Simulation summary

AlN (F-43m), Al on N's site; r²SCAN with HSE06 band edges (remark: further charges may be stable); trap level E_t − E_v (3+/4+): 2.06 eV
In2MgTi2 (P4/mbm); r²SCAN + spin-orbit coupling; MAE/V: -0.42 MJ/m³; magnetocrystalline anisotropy energy: -0.14 meV per magnetic atom
amorphous Sn0.3333O0.6667, Mn substitutional on Sn, mean over sites, Fermi level at the valence band's top, against δ-Mn and grey Sn; r2SCAN meta-GGA (remark: the same calculation in HSE06 failed its lab check; a learned potential made the glass); formation energy for q = 0: -0.23 eV; formation energy for q = -1: 1.48 eV
AuBaLaSe2Te (Cmcm); r²SCAN + spin-orbit coupling; a-axis Seebeck coefficient α_a (undoped, T = 600 K): 179 uV/K; undoped b-axis Seebeck coefficient at 600 K: -1110 uV/K; Seebeck tensor component S_cc at 600 K without doping: 323 uV/K
Ba2IrO4 (I4_1/acd); r2SCAN meta-GGA; modulus of the iridium nuclear quadrupole coupling e²Qq/h: 244 MHz; frequency of the uppermost Ir NQR line: 122 MHz
Ir2PdY5 (I4/mcm), Mössbauer hyperfine parameters of 193Ir; r2SCAN meta-GGA; iridium quadrupole splitting Δ: -2.82 mm/s; iridium electric field gradient (V_zz): -17.9 ×10²¹ V/m²; EFG asymmetry (Ir): 0.37
Ga2IrSc5 (I4/mcm), Mössbauer hyperfine parameters of 193Ir; r2SCAN meta-GGA; iridium quadrupole splitting Δ: -1.16 mm/s; iridium electric field gradient (V_zz): -7.52 ×10²¹ V/m²; EFG asymmetry (Ir): 0.00
AlFe2Rh5 (Pbam); r²SCAN + spin-orbit coupling; iron orbital moment m_orb for S ∥ a: 0.059 μ_B; Fe orbital moment for magnetization along the b axis: 0.060 μ_B
Ga3IrY2 (P6_3/mmc), Mössbauer hyperfine parameters of 193Ir; r2SCAN meta-GGA; iridium quadrupole splitting Δ: 1.92 mm/s; iridium electric field gradient (V_zz): 12.4 ×10²¹ V/m²; EFG asymmetry (Ir): 0.00
CsF6Te (R-3m); r2SCAN meta-GGA; nearest-neighbour Te–F distance: 1.96 Å; nearest-neighbour Cs–F distance: 3.12 Å
Ge7Si25 (P1); r²SCAN + spin-orbit coupling (remark: The undoped crystal's own electrons and holes change the coefficient by 10 μV/K or more up to 10¹⁹ per cm³ at 900 K, and the second set's often at heavier doping and lower temperature too. Those values hang on the gap, and on giving electrons and holes the same relaxation time. r2SCAN usually makes a gap too narrow. HSE06 gives these bands a gap of 1.04 eV); intrinsic σ/τ at 300 K: 3.6e-06 ×10¹⁸ per Ω m s
Ag2BaGeS2Se2 (C2); r²SCAN+rVV10; rms vibrational amplitude of Ag in the a direction at 298 K: 0.188 Å; root-mean-square displacement of silver atoms along b at 298 K: 0.137 Å; rms displacement of Ag along c at 298 K: 0.168 Å; rms vibrational amplitude of Ba in the a direction at 298 K: 0.107 Å; root-mean-square displacement of barium atoms along b at 298 K: 0.126 Å; rms displacement of Ba along c at 298 K: 0.116 Å
ClLaTe (P4/nmm); HSE06 + spin-orbit coupling; intrinsic thermopower at 600 K: -179 uV/K; intrinsic thermopower at 900 K: -150 uV/K
orthorhombic CsCu5S3; GW (G0W0 from r²SCAN); calculated smallest direct gap: 1.21 eV; renormalisation factor Z at the valence-band maximum: 0.71; quasiparticle renormalization factor Z at the CBM: 0.74; calculated E_g (with SOC): 1.19 eV; calculated spin-orbit-corrected direct band-gap energy: 1.20 eV; vs lab value: band gap 1.41 eV (UV-vis diffuse reflectance)
Ba2BiF8 (Imm2); r2SCAN meta-GGA; net magnetization: 0.00 Bohr magnetons per atom
LuAlO3 (lutetium orthoaluminate) (Imma), holes in the valence band; HSE06 + spin-orbit coupling; largest ratio of power factor to scattering time at 300 K: 11 ×10¹⁰ W/(m K² s); largest ratio of power factor to scattering time at 600 K: 30 ×10¹⁰ W/(m K² s); largest ratio of power factor to scattering time at 900 K: 46 ×10¹⁰ W/(m K² s)